[diffusion Monte Carlo on cohesion (with LDA's fixed nodes)] CaBe2P2 [P-3m1]: DMC cohesive energy = 3.85 eV/atom
[derived from r2SCAN and from the RPA on formation and cohesion (on PBE's orbitals)] NaNbSe2 [P6_3/mmc]: shift in formation energy E_f due to the RPA correction = 0.00 eV/atom
[r2SCAN meta-GGA] KCu2VO4 [I-42m], treated as non-magnetic: atomic volume = 12.6 A^3/atom
[r2SCAN meta-GGA] Li4CaZnFe4O10 [P1]: formation energy per atom = -1.98 eV/atom
[r2SCAN+rVV10] NaCu2InI6 [C2/m]: atomic volume = 32.6 A^3/atom
[r2SCAN+U] Tl2CoPdF6 [P4/mmm]: crystal density = 7.62 g/cc, energy above the convex hull of competing phases = 16 meV atom⁻¹
[DFT (PBE)] Nb3S5 [P1]: atomic volume = 18.4 A^3/atom
[r2SCAN meta-GGA] Mg2MnH7 [P4_2nm]: atomic volume = 7.3 A^3/atom
[r2SCAN meta-GGA] YMnBe [P6_3/mmc]: crystal density = 4.40 g/cc, energy above the convex hull of competing phases = 184 meV atom⁻¹, cohesive energy per atom = 3.67 eV/atom, density of states at the Fermi energy = 0.64 per eV per atom
[r2SCAN+U] LiCo2F7 [C2/c]: maximum atomic magnetic moment μ_max = 3.09 Bohr magnetons, saturation magnetic polarisation Js = 0.00 T, energy change from FM to the most stable non-FM ordering = -80 meV per magnetic atom
[r2SCAN meta-GGA] trirutile LiTaWO6: calculated minimum direct energy gap = 3.30 eV
[r2SCAN meta-GGA] LiTlO2 [I4_1/amd]: crystal density = 8.46 g/cc, cohesive energy per atom = 3.57 eV/atom
[r2SCAN meta-GGA] shandite Rh3Sn2S2 [R-3m]: atomic volume = 17.8 A^3/atom
[RPBE] YCo2Si2 [I4/mmm], compare: elements: V_RPBE = 14.99 A^3/atom, RPBE enthalpy of formation ΔHf at 0 K = -0.788 eV/atom
[r2SCAN meta-GGA] LuNi [Pnma]: formation energy per atom = -0.45 eV/atom; vs experimental value: formation enthalpy -94.59 kJ/mol (powder, high-temperature direct synthesis calorimetry)
[DFT (PBE)] NaTaN2 [R-3m]: calculated minimum direct energy gap = 1.89 eV